Simulation summary

Pb2CuGe2O7 (C2/c) by r2SCAN meta-GGA (remark: the magnetic order is undecided) -> magnetic moment 0.08 μB per atom
PbCo$_{2}$Zr$_{2}$ (Cmmm, No. 65) by r2SCAN meta-GGA -> volumetric mass density 9.22 g cm⁻³, ΔE vs. competing phases 36 meV atom⁻¹, cohesive energy 4.99 eV per atom, total density of states (TDOS) at E$_{F}$ 0.65 per eV per atom
CsPtAlO4 (Pmmn) by r2SCAN+rVV10 -> magnetic moment 0.00 μB per atom
NaC$_{7}$ (Cmmm, No. 65) by r2SCAN+rVV10 -> magnetic moment 0.00 μB per atom
Cr3S4-type FeTi2S4 (C2/m) by r2SCAN meta-GGA -> magnetic moment 0.31 μB per atom
CrZnKO$_{3}$ (R3m, No. 160), start: r²SCAN by spin-polarised G₀W₀@r2SCAN (with PBE+U's spin-orbit coupling added) -> fundamental gap from one-shot GW on top of r2SCAN with SOC included 3.70 eV, energy separation between spin-up and spin-down conduction band minima from single-shot GW on r2SCAN with SOC 0.11 eV, E(lowest empty d) − E$_{CBM}$ (G₀W₀/r²SCAN + SOC) 0.35 eV
Ru$_{5}$Pa$_{2}$B$_{4}$ (Fmmm, No. 69) by r2SCAN meta-GGA -> calculated band gap 0.00 eV
Bi$_{2}$PbS$_{4}$ (C2/m, No. 12) by r2SCAN+rVV10 -> magnetic moment 0.00 μB per atom
tetragonal Fe$_{2}$As (P4/nmm, No. 129) by DFT (PBE) -> average volume per atom 12.8 Å3/atom; vs measured: volume 13.10 Å³/atom (diffraction)
UPSe (P4/nmm, No. 129) by r2SCAN meta-GGA -> volumetric mass density 8.94 g cm⁻³, cohesive energy 5.07 eV per atom
Pt3O4 (Pm-3n) by r2SCAN meta-GGA -> average volume per atom 12.5 Å3/atom
MgBaLi$_{2}$N$_{2}$ (P$\bar{4}$m2, No. 115) by r2SCAN meta-GGA -> calculated minimum direct band gap 1.57 eV
CoLaBr (P$\bar{3}$m1, No. 164) by r2SCAN meta-GGA -> average volume per atom 27.8 Å3/atom
Y2CoGe2 (C2/m) by r2SCAN meta-GGA -> formation enthalpy -0.77 eV per atom
Ti$_{3}$ScB$_{5}$O (Cmcm, No. 63) by r2SCAN meta-GGA -> average volume per atom 9.4 Å3/atom
RbKLaTaO5 (P4/nmm) by r2SCAN meta-GGA -> formation enthalpy -2.95 eV per atom